{"formula": "Mn4GaGe3", "sg": "R3", "case": "+2.4% biaxial strain in the (10-10) plane", "xc": "MACE-MPA-0 (machine-learned potential)", "average volume per atom [Å3/atom]": 14}
{"formula": "Hf2TaZrS8", "sg": "P3m1", "xc": "rVV10", "average volume per atom [Å3/atom]": 22}
{"formula": "W2Mo2CrC5", "sg": "Amm2", "case": "-4.5% biaxial strain in the (001) plane", "xc": "GGA-PBEsol", "average volume per atom [Å3/atom]": 9}
{"formula": "barium aluminum silicate", "sg": "P-3", "xc": "GGA-PBEsol", "average volume per atom [Å3/atom]": 15, "experiment": "BaAl2Si2O8 (P21/c): volume 14.35 Å³/atom (diffraction)"}
{"formula": "Ti4WCu3", "sg": "P4/mmm", "xc": "r2SCAN meta-GGA", "average volume per atom [Å3/atom]": 15}
{"formula": "NbW3Se8", "sg": "Pmm2", "xc": "rev-vdW-DF2", "average volume per atom [Å3/atom]": 21}
{"formula": "Ti5Mo4Ir", "sg": "P4/mmm", "xc": "r²SCAN+rVV10", "average volume per atom [Å3/atom]": 15}
{"formula": "C4H7N3Se2", "sg": "P21/c", "xc": "rVV10", "remark": "doubtful: the cells may differ in a second way, such as a distortion that only some of them made, so their differences needn't come from the stated change", "average volume per atom [Å3/atom]": 12}
{"formula": "Ti6P3Se4S2", "sg": "C2/m", "xc": "r²SCAN+D3(BJ)", "average volume per atom [Å3/atom]": 18}
{"formula": "W2CoAl3", "sg": "R-3m", "xc": "PET-OMAD-S (machine-learned potential)", "average volume per atom [Å3/atom]": 13}
{"formula": "Hf3Si", "sg": "Pmmn", "xc": "GGA-PBEsol", "average volume per atom [Å3/atom]": 19}
{"formula": "Ga3N2As", "sg": "R32", "xc": "r²SCAN+rVV10", "average volume per atom [Å3/atom]": 20}
{"formula": "Nb2SnO6", "sg": "C2/c", "xc": "GGA-PBEsol", "average volume per atom [Å3/atom]": 13, "experiment": "volume 12.87 Å³/atom (diffraction)"}
{"formula": "Sn2Si5C", "sg": "I-4", "xc": "GFN1-xTB (tight binding)", "average volume per atom [Å3/atom]": 20}
{"formula": "ReWCr10", "sg": "P-1", "case": "+1% biaxial strain in the (001) plane", "xc": "HSEsol", "average volume per atom [Å3/atom]": 12}
{"formula": "TlSe-type InGaSe2", "sg": "I4/mcm", "case": "+2.4% uniaxial strain along [110]", "xc": "PET-OMAD-S (machine-learned potential)", "average volume per atom [Å3/atom]": 25}